Crystal, Space group, Case, Method, Remark, Result, observed
LiFeAs (lithium iron arsenide), P4/nmm, "Ge-for-As substitution, 1 out of 8", PBEsol, doubtful, relative variation of the volume per atom 0.191 %, -
lithium platinum fluoride LiPtF6, R-3, "neutral interstitial F, 32-atom simulation cell", LAK, -, electronic density of states near the Fermi level (within about 0.4 eV) 0.563 states/eV per atom, -
manganese cobalt boride MnCoB2, Pmc2_1, -, PBEsol, -, electronic density of states near the Fermi level (within about 0.4 eV) 0.668 states/eV per atom; spin polarization ratio near the Fermi energy -33.58 %; maximum local spin moment 1.491 Bohr magnetons; formation energy referenced to the Pnma phases of CoB and MnB 53.97 meV atom⁻¹, -
orthorhombic germanium(II) sulfide, Pnma, "nanosheet, 3L", PBE0@PBE, -, conduction band minimum below the vacuum level 2.98 eV, GeS (Pnma): electron affinity = 4.11 eV (photoemission ionisation energy minus band gap)
CaMnZn2 intermetallic, P4/nmm, "(100) slab, 6.1 Å slab", PBEsol, -, γ_surf 0.71 J/m^2, -
nevskite (bismuth monoselenide), -, "S-for-Se substitution (site 2 of 3), 16.7% S doping", PBE+D3(BJ), -, a-axis length 4.196 angstrom; lattice constant c 22.60 angstrom; average of the 6 shortest interatomic distances from the doping site 2.982 angstrom; relative variation of the volume per atom -1.475 %, -
CoCu intermetallic, C2/m, -, PET-OMat-S (machine-learned potential), -, enthalpy of formation 0.15 eV atom⁻¹, -
AgGaO2 (silver gallate), P3m1, "(11-20) slab, 8.0 Å slab", PBE, "doubtful: the cells may differ in a second way, such as a distortion that only some of them made, so their differences needn't come from the stated change", mean nearest-neighbour (NN) spacing 1.949 angstrom; geometric slab thickness excluding atomic radii 7.494 angstrom; minimum interatomic distance 1.805 angstrom, -
zinc cadmium tungsten nitride Zn5CdW2N8, P1, -, PBEsol, -, effective mass of electrons 0.77 m₀, -
vulcanite (copper(II) telluride), -, "nanosheet, 3L", r2SCAN+D4, -, E_vac − EF 4.55 eV, -
TiNbGa2 intermetallic, Pmmm, "(110) slab, 4.5 Å slab", LDA, -, calculated bandgap 0.00 eV, -
W2GeSi, P-6m2, -, PBE, -, electronic density of states near the Fermi level (within about 0.2 eV) 0.322 states/eV per atom; mean carrier speed at the Fermi energy 4.728 10⁵ m/s, -
Sr6Si4Sb7Se, P1, two dopants in close proximity, PET-OMat-S (machine-learned potential), -, pair interaction energy E_int (negative values indicate attraction) 0.937 eV, -
CoNiAl2 intermetallic, P4/mmm, -, PBE, -, volume per atom 11.9 Å³/atom, -
Al4PAs3, Amm2, "Sn-for-Al substitution (next to 2 As and 2 P), 1 out of 32", r2SCAN, doubtful, substitution energy 2.14 eV, -
aluminum vanadium carbide AlVC2, P6_3mc, "(10-10) slab, 14.2 Å slab", HSE06, "doubtful: the step to a band edge, which was taken from another method's bands, may not hold here", calculated direct band gap 0.538 eV, -
GeSi2, Cm, -, HSE06, -, calculated width of the largest electronic gap close to EF 1.128 eV; calculated E_gap (HOMO-LUMO) 1.128 eV, -
Sr2Pt2Cd intermetallic, Immm, "(100) slab, 6.8 Å slab", r2SCAN, doubtful, electronic density of states near the Fermi level (within about 0.2 eV) 0.308 states/eV per atom, -
α-germanium(IV) nitride, -, "C-for-N substitution (site 1 of 4), 1 out of 16", PBE, -, calculated width of the largest electronic gap close to EF 1.362 eV; calculated E_gap (HOMO-LUMO) 0.730 eV, -
Ga2GeSiO7 (010), Cm, 8.1 Å slab, PBE, -, mean nearest-neighbour (NN) spacing 1.748 angstrom; geometric slab thickness excluding atomic radii 7.145 angstrom; minimum interatomic distance 1.604 angstrom, -
NbW intermetallic, Cmmm, "(010) slab, 15.9 Å slab", SevenNet-0 (machine-learned potential), -, γ_surf 2.65 J/m^2, -
Sc2Se2Te, -, nanosheet, PBEsol, -, a-axis length 3.938 angstrom; geometric thickness (center to center of the outermost atoms) 6.452 angstrom, -
MnCoF4, Cmm2, "neutral Mn vacancy, 24-atom cell", PBE, "doubtful: the moment doesn't fit the electron count, so bands are partly filled on this k-mesh", net spin magnetization integrated over the cell 3.945 Bohr magnetons; maximum local spin moment 4.341 Bohr magnetons, -
GeSb2Se2Te2, R3m, "nanosheet, 2L", r2SCAN, doubtful, E_vac − EF 6.05 eV, -
indium aluminum arsenide InAl5As6, P-3m1, "neutral F in an interstitial position, 36-atom cell, chemical potentials of the pure elements", LAK, doubtful: it includes the strain energy of another functional's geometry, defect formation enthalpy ΔHf -3.42 eV, -
Pb2SnSTe2, Cm, -, r2SCAN, -, volume per atom 32.0 Å³/atom, -
CdZn3O4, Pm, -, r2SCAN, -, a-axis length 5.371 angstrom; unit cell dimension b 3.308 angstrom; lattice constant c 5.819 angstrom; mass density 5.984 g cm⁻³; mean nearest-neighbour (NN) spacing 1.992 angstrom; average distance from Cd to its 4 nearest neighbors 2.177 angstrom, -
WTe2, -, "In substituting for W in a sheet, 8.33% In", LDA, -, calculated width of the largest electronic gap close to EF 0.284 eV; calculated E_gap (HOMO-LUMO) 0.000 eV, -
MoPb2 intermetallic, P6_222, "(0001) slab, 15.1 Å slab", r2SCAN, -, E_vac − EF 4.12 eV, -
Sn2Si3CGe4 (010), Cm, 5.8 Å slab, PET-OMat-S (machine-learned potential), -, γ_surf 0.64 J/m^2, -
BeGePAs, R3m, -, MACE-MPA-0 (machine-learned potential), -, volume per atom 18.9 Å³/atom, -
molybdenum chromium boride MoCrB2, I4_1md, -, WC, -, electronic density of states near the Fermi level (within about 0.2 eV) 0.481 states/eV per atom, -